Simulation summary

antifluorite Mg2Sn, biaxially strained by +3% in the (001) plane
functional: optB88-vdW
cell volume per atom: 27.2 Å^3/atom
experimental value: unstrained Mg2Sn (Fm-3m): volume 25.73 Å³/atom (diffraction)

MgZnO2 in P4/mmm, biaxially strained by +2.4% in the (110) plane
functional: WC
cell volume per atom: 9.9 Å^3/atom

Mg3In2 in R-3m
functional: GGA-PBEsol
cell volume per atom: 23.1 Å^3/atom

ZnSe, [111] axis strained uniaxially by +2%
functional: GGA-PBE
cell volume per atom: 24.5 Å^3/atom
experimental value: unstrained ZnSe (F-43m): volume 22.76 Å³/atom (diffraction)

wurtzite ZnTe
functional: r²SCAN
cell volume per atom: 28.3 Å^3/atom
experimental value: volume 27.59 Å³/atom (diffraction)

WRuCuAl5 in P4/mmm
functional: r²SCAN
cell volume per atom: 14.1 Å^3/atom

ZrAg2Zn in Fm-3m
functional: GGA-PBEsol
cell volume per atom: 17.2 Å^3/atom

ZrMo2 Laves phase, biaxially strained by +1.2% in the (001) plane
functional: PET-OMat-S (machine-learned potential)
cell volume per atom: 18.6 Å^3/atom
experimental value: unstrained ZrMo2 (Fd-3m): volume 18.15 Å³/atom (diffraction)

HfTi2N3 in I4/mmm
functional: PW91
cell volume per atom: 10.5 Å^3/atom

rock-salt LaP
functional: GGA-PBEsol
cell volume per atom: 26.7 Å^3/atom
experimental value: volume 27.34 Å³/atom (diffraction)

body-centered cubic Na, initial symmetry I-43d
functional: PET-OMAD-S (machine-learned potential)
cell volume per atom: 36.2 Å^3/atom
experimental value: volume 39.49 Å³/atom (293 K, diffraction)

NiAs-type IrSn in P63/mmc, biaxially strained by +0.8% in the (0001) plane
functional: r²SCAN
cell volume per atom: 19.6 Å^3/atom
experimental value: unstrained IrSn (P63/mmc): volume 19.05 Å³/atom (diffraction)

BaHgO2 in R-3m, -1% biaxial strain in the (0001) plane
functional: PET-MAD-S 1.6+D3(BJ) (machine-learned potential)
cell volume per atom: 23.2 Å^3/atom
experimental value: unstrained BaHgO2 (P6322): volume 20.59 Å³/atom (diffraction)

ZnCdS2 in P-4m2
functional: DFT-LDA
cell volume per atom: 21.2 Å^3/atom

Cu, biaxially strained by -0.8% in the (001) plane
functional: r²SCAN
cell volume per atom: 11.4 Å^3/atom
experimental value: unstrained Cu (Fm-3m): volume 11.81 Å³/atom (diffraction)

CSi3 in R3m
functional: SCAN
cell volume per atom: 14.6 Å^3/atom

rutile ZnF2, at 9 gigapascals
functional: AM05
cell volume per atom: 10.9 Å^3/atom
experimental value: ZnF2 (P42/mnm) at ambient pressure: volume 11.56 Å³/atom (diffraction)

wurtzite BeO in P63mc, at 5 gigapascals
functional: DFT-LDA
cell volume per atom: 6.5 Å^3/atom
experimental value: BeO (P63mc) at ambient pressure: volume 6.90 Å³/atom (diffraction)

L12 TiPd3 in Pm-3m, [001] axis strained uniaxially by -1.6%
functional: vdW-DF-cx
cell volume per atom: 14.4 Å^3/atom
experimental value: unstrained TiPd3 (Pm-3m): volume 13.94 Å³/atom (diffraction)

vacancy-ordered double perovskite Cs2TeBr6 in Fm-3m
functional: r²SCAN
cell volume per atom: 37.6 Å^3/atom
experimental value: volume 35.85 Å³/atom (diffraction)

B2 MgAg
functional: GGA-PBEsol
cell volume per atom: 17.7 Å^3/atom
experimental value: volume 16.85 Å³/atom (diffraction)

AlB2-type TaB2 in P6/mmm, at 8 GPa
functional: GGA-PBEsol
cell volume per atom: 8.8 Å^3/atom
experimental value: TaB2 (P6/mmm) at ambient pressure: volume 8.81 Å³/atom (diffraction)

Ga2NP in P-4m2
functional: GGA-PBEsol
cell volume per atom: 15.4 Å^3/atom

GeSiC2 in R3m, biaxially strained by +2.4% in the (0001) plane
functional: PET-MAD-S 1.6 (machine-learned potential)
cell volume per atom: 12.0 Å^3/atom

β-Sn
functional: PET-MAD-S 1.6 (machine-learned potential)
cell volume per atom: 27.6 Å^3/atom
experimental value: volume 27.06 Å³/atom (298 K, diffraction)

wurtzite GaN in P63mc, -0.75% biaxial strain in the (0001) plane
functional: PBEsol+D3
cell volume per atom: 11.6 Å^3/atom
experimental value: unstrained GaN (P63mc): volume 11.52 Å³/atom (diffraction)

MgZnAl4O8 in F-43m
functional: rigid-ion Morse (force field)
cell volume per atom: 9.4 Å^3/atom

B2 TiRu, biaxially strained by -0.5% in the (001) plane
functional: GGA-PBE
cell volume per atom: 14.5 Å^3/atom
experimental value: unstrained TiRu (Pm-3m): volume 14.42 Å³/atom (diffraction)

WC-type ZrTe, [0001] axis strained uniaxially by +1.2%
functional: GGA-PBEsol
cell volume per atom: 23.3 Å^3/atom
experimental value: unstrained ZrTe (P-6m2): volume 23.68 Å³/atom (diffraction)

B32 LiZn
functional: GGA-PBE
cell volume per atom: 14.2 Å^3/atom
experimental value: volume 15.14 Å³/atom (diffraction)

NaNCO in R3m
functional: AM05
cell volume per atom: 14.8 Å^3/atom
experimental value: volume 13.93 Å³/atom (diffraction)

Si
functional: rSCAN
cell volume per atom: 20.1 Å^3/atom
experimental value: volume 20.02 Å³/atom (diffraction)